DFT results

When the sodium thallium zinc fluoride NaTlZn2F6 (Pmm2) (external pressure of 7.5 GPa) is calculated with WC, the V/N is 12 Å³/atom.
When the potassium copper chromium sulfide K4CuCrS4 (I222) (under biaxial strain of -1% in the (001) plane) is calculated with PET-OMat-S (machine-learned potential), the V/N is 26 Å³/atom.
When the niobium oxide Nb2O5 (P2/m) is calculated with DFT-PBE (remark: doubtful), the m_e* is 0.65 mₑ. Experimentally, Nb2O5 (α) has an electron mass of 4 m_e (oxygen-deficient, n-type, Seebeck effect).
We ran RPBE on the lead scandium tantalum oxide Pb2ScTaO6 (Amm2) (remark: doubtful) and found that its direction-averaged hole mass m_h (harmonic mean) is 0.658 mₑ.
We ran DFT (LDA) on cubic BN (uniaxial [111] strain of +1.5%) (remark: without LO-TO splitting) and found that its highest optical phonon frequency at Γ is 1075 cm^-1. Experiment gives unstrained BN (F-43m) a highest zone-centre phonon of 1054 cm⁻¹.
When orthorhombic PbCl2 (+4.5% biaxial strain parallel to (001), zero out-of-plane strain) is calculated with DFT-r2SCAN, the calculated direct band gap is 4.256 eV. In experiments on unstrained PbCl2 (orthorhombic, Pnma), the band gap is 4.88 eV (298 K).
When Li3LaPSb (P3m1) is calculated with DFT (LDA), the direction-averaged hole mass m_h (harmonic mean) is 0.306 mₑ.
When elpasolite K2LiScF6 (Fm-3m) (external pressure of 6 GPa) is calculated with MACE-MPA-0 (machine-learned potential), the V/N is 13 Å³/atom.